Calculated properties

DFT-r2SCAN run on FeCoAs (#189) finished: maximum local magnetic moment = 2.81 Bohr magnetons, saturation magnetisation μ_0M_s = 0.00 T, abs(P(EF)) = 0.00 %, energy change from FM to the most stable non-FM ordering = -7 meV per magnetic atom
r2SCAN+U run on Y18MnMo5O36 (#1) (remark: the magnetic order is undecided) finished: maximum local magnetic moment = 4.24 Bohr magnetons, saturation magnetisation μ_0M_s = 0.04 T, energy change from FM to the most stable non-FM ordering = -5 meV per magnetic atom
DFT-HSE06 run on WO3 (#161) finished: computed Eg^dir = 3.53 eV; vs observed: WO3 (P21/c): smallest direct gap = 3.5 eV (direct optical gap, photoelectrochemical)
SCAN run on Ba2AcSF5 (#129) finished: volume = 19.9 Å3/atom
r2SCAN+rVV10 run on Sc8GeTe12 (P-3m1) finished: volumetric mass density = 5.37 g/cc, ΔE vs. competing phases = 128 meV atom⁻¹, cohesive energy = 4.47 eV per atom, density of states at the Fermi level = 0.31 per eV per atom
HSE06+D3 run on AgI (#164) finished: computed band gap = 2.52 eV; vs observed: AgI (P63mc): band gap = 2.8 eV
r2SCAN+rVV10 run on Hg2Cd2Te3Se (#25) finished: net magnetization = 0.00 μB per atom
DFT-r2SCAN run on K2Al2Sb2O9 (#165) finished: volumetric mass density = 4.37 g/cc, cohesive energy = 4.74 eV per atom